Computed values

Within DFT (PBE), orthorhombic Hg4P4PbSi (Amm2) (using the Au4PbSiP4 cell parameters) (remark: doubtful) is found to have a density of states within about 0.2 eV of the Fermi energy of 0.333 states/eV per atom. orthorhombic N4TiZr3 (Pmmm) (biaxially strained by +1.6% in the (010) plane) was studied in DFT (PBE), where its density of states within about 0.2 eV of the Fermi energy equals 0.387 states/eV per atom, its strain energy equals 9.487 meV per atom and its average in-plane stress (σ_xx + σ_yy)/2 (tensile > 0) equals 8.066 GPa. ScAuSi (P-6m2) was studied in WC (remark: doubtful: the average over energy may be far from the value at the Fermi level itself, and can even change the other way), where its density of states within about 0.2 eV of the Fermi energy equals 0.389 states/eV per atom. Within SCAN, Bi-V is found to have a density of states within about 0.2 eV of the Fermi energy of 0.621 states/eV per atom and a mean magnitude of the group velocity on the Fermi surface of 14.07 10⁵ m/s. orthorhombic CGe2Sn3 (Imm2) was studied in DFT (PBE), where its density of states within about 0.2 eV of the Fermi energy equals 0.111 states/eV per atom. Within r2SCAN+rVV10, trigonal BiGaGe2Te5 (P3m1) (uniaxial [1-100] strain of +3%) (remark: doubtful: the cells may differ in a second way, such as a distortion that only some of them made, so their differences needn't come from the stated change) is found to have a density of states within about 0.2 eV of the Fermi energy of 0.293 states/eV per atom and a strain energy of -0.807 meV per atom. Within DFT (PBEsol), monoclinic As2Br2MnV (Pm) (+4.5% [010]/[001] shear strain) (remark: doubtful) is found to have a density of states within about 0.2 eV of the Fermi energy of 0.415 states/eV per atom and a spin polarization near E_F of 7.17 %. rhombohedral MoTaW6 (R-3m) (+6.75% [0001]/[1-100] shear strain) was studied in DFT (PBEsol), where its density of states within about 0.2 eV of the Fermi energy equals 0.417 states/eV per atom, its strain energy equals 34.69 meV per atom and its shearing stress equals 10.28 GPa. B20-type GeMn (biaxially strained by -0.75% in the (001) plane) was studied in DFT (PBE), where its density of states within about 0.2 eV of the Fermi energy equals 0.410 states/eV per atom, its spin polarization near E_F equals -27.11 % and its largest local magnetic moment (spin contribution) equals 2.291 μB. In experiments on unstrained GeMn (B20 cubic, P213), the ordered moment is 1.83 μB (for Mn, 10 K, neutron powder diffraction). hexagonal CoGe (P63/mmc) was studied in PW91, where its density of states within about 0.2 eV of the Fermi energy equals 0.550 states/eV per atom and its mean magnitude of the group velocity on the Fermi surface equals 5.037 10⁵ m/s. SrSnNbTiO6 (F-43m) (+1.5% biaxial strain in the (001) plane) was studied in DFT (PBEsol), where its density of states within about 0.2 eV of the Fermi energy equals 0.279 states/eV per atom. hexagonal GeTi (P63/mmc) was studied in DFT (PBEsol), where its density of states within about 0.2 eV of the Fermi energy equals 0.270 states/eV per atom and its mean magnitude of the group velocity on the Fermi surface equals 3.166 10⁵ m/s. Within DFT (PBE), orthorhombic C3Sn (Imm2) is found to have a density of states within about 0.2 eV of the Fermi energy of 0.228 states/eV per atom. FeAl (Pm-3m) (+0.8% biaxial strain in the (001) plane) was studied in DFT (LDA), where its density of states within about 0.2 eV of the Fermi energy equals 1.025 states/eV per atom, its mean magnitude of the group velocity on the Fermi surface equals 3.283 10⁵ m/s, its spin polarization near E_F equals -73.72 %, its largest local magnetic moment (spin contribution) equals 0.756 μB, its strain energy equals 1.502 meV per atom and its average in-plane stress (σ_xx + σ_yy)/2 (tensile > 0) equals 2.372 GPa. Experimentally, unstrained FeAl (Pm-3m) has an ordered moment of 0 μB (for Fe). Within DFT (PBE), trigonal CoCuNb2Sn2 (P3m1) (uniaxial [1-100] strain of +4.5%, laterally clamped) is found to have a density of states within about 0.2 eV of the Fermi energy of 0.893 states/eV per atom, a strain energy of 20.90 meV per atom and a uniaxial normal stress (compression negative) of 7.800 GPa. Within DFT (PBE), face-centered cubic La is found to have a density of states within about 0.2 eV of the Fermi energy of 1.938 states/eV per atom, a mean magnitude of the group velocity on the Fermi surface of 3.950 10⁵ m/s, a Hill-averaged shear modulus G_H of 15.30 GPa, a Hill-averaged Young's modulus of 38.15 GPa, an elastic constant C11 of 38.64 GPa and an elastic constant C12 of 18.29 GPa. When it is measured, the C11 is 34.5 GPa (fcc, single crystal, 298 K, metastable fcc phase) and the C12 is 20.4 GPa (fcc, single crystal, 298 K, metastable fcc phase). When La (dhcp, P63/mmc) is measured, the Young's modulus is 36.6 GPa (300 K). When La (α, P63/mmc) is measured, the shear modulus is 14.3 GPa (298 K). Within DFT (LDA), trigonal SnTe4Zr (P3m1) (using the TiSnTe4 cell parameters) is found to have a density of states within about 0.2 eV of the Fermi energy of 0.472 states/eV per atom. Within optB86b-vdW, hexagonal CrS4V (P-6m2) (using the MoCrS4 cell parameters) is found to have a density of states within about 0.2 eV of the Fermi energy of 0.305 states/eV per atom, a spin polarization near E_F of -28.60 % and a largest local magnetic moment (spin contribution) of 0.733 μB. Within DFT (PBEsol), tetragonal BaMoSb2 (I4/mmm) (remark: doubtful) is found to have a density of states within about 0.2 eV of the Fermi energy of 0.588 states/eV per atom. rhombohedral AlAuIP (R3m) (using the AuAlPBr cell parameters) was studied in DFT (PBE), where its density of states within about 0.2 eV of the Fermi energy equals 0.371 states/eV per atom and its mean magnitude of the group velocity on the Fermi surface equals 4.867 10⁵ m/s. Within WC, Sb (Pm-3m) (at 1.5 GPa) is found to have a density of states within about 0.2 eV of the Fermi energy of 0.490 states/eV per atom and a mean magnitude of the group velocity on the Fermi surface of 15.91 10⁵ m/s. orthorhombic PdRuSi2 (Pmc21) was studied in DFT (PBE) (remark: doubtful), where its density of states within about 0.2 eV of the Fermi energy equals 0.156 states/eV per atom. Within DFT (LDA), TiIrPd2Si4 (Pm) (+2% biaxial strain in the (001) plane) is found to have a density of states within about 0.2 eV of the Fermi energy of 0.309 states/eV per atom. hexagonal Ni2Sn (P63/mmc) (at p = 10 GPa) was studied in LAK, where its density of states within about 0.2 eV of the Fermi energy equals 0.559 states/eV per atom.